First-principles data

compound, symmetry, system, experiment, theory, remark, result
CoPtOSe, No. 160, +0.75% uniaxial deformation along [1-100], -, DFT (r2SCAN), doubtful, density of electronic states g(E) within roughly 0.2 eV on either side of the Fermi level 0.292 states/eV per atom
Nb3S5Se, -, 2D form, -, PW91, doubtful: it includes the strain energy of another functional's geometry, E_form -1.04 eV/atom
CdSnSeTe, -, 2D form, -, rev-vdW-DF2, -, density of electronic states g(E) within roughly 0.2 eV on either side of the Fermi level 0.238 states/eV per atom
CuO (cupric oxide), No. 131, -, CuO (C2/c): volume 10.11 Å³/atom (diffraction), DFT-LDA, -, mean atomic volume 10.5 A^3/atom
wurtzite CdSe, P63mc, -0.75% biaxial strain in the (0001) plane, unstrained CdSe (P63mc): band gap 1.74 eV (300 K), DFT (PBE), -, "calculated direct gap Eg,dir 0.538 eV"
ordered In0.25Al0.75N, No. 156, -, -, GW (G₀W₀@PBEsol), -, "calculated direct gap Eg,dir 2.414 eV"
cubic strontium titanate, No. 221, -0.8% uniaxial deformation along [111], unstrained SrTiO3 (Pm-3m): band gap 3.2 eV (298 K), rSCAN, -, calculated band-gap energy 2.26 eV
Al2LuLaO6, No. 121, -, -, DFT (PBEsol), -, hole effective mass (harmonic mean over directions) 1.047 m_0
Pt3S2Se4, P-3m1, -, -, PET-OMAD-S (machine-learned potential), doubtful: it includes the strain energy of another functional's geometry, E_form -0.40 eV/atom
GaIn2PAs2, No. 156, -, -, HSEsol, -, calculated band-gap energy 0.62 eV
InZnPt6, No. 123, -, -, DFT (PBE), -, density of electronic states g(E) within roughly 0.2 eV on either side of the Fermi level 0.854 states/eV per atom
SiSn, Fm-3m, -, -, GFN1-xTB (tight binding), -, total energy with respect to the R3m structure -133.9 meV/atom
NbErO2, No. 166, -, -, DFT (PBEsol), -, mean atomic volume 11.8 A^3/atom
ZnAg3, No. 221, -, -, AM05, -, mean atomic volume 16.0 A^3/atom
ordered AlTe0.5Se0.5, No. 160, -, -, PBE+D3(BJ), doubtful, mean electronic dielectric constant ε∞ 7.703; isotropically averaged refractive index n(λ → ∞) 2.775
TiVO4, I-4m2, +6.75% shear strain between [110] and [001], -, DFT (PBE), -, density of electronic states g(E) within roughly 0.2 eV on either side of the Fermi level 0.542 states/eV per atom; electron spin polarization in an energy window around EF 96.24 %; maximum local spin moment 0.767 μ_B; strain energy per atom 8.137 meV/atom; shear stress 3.458 GPa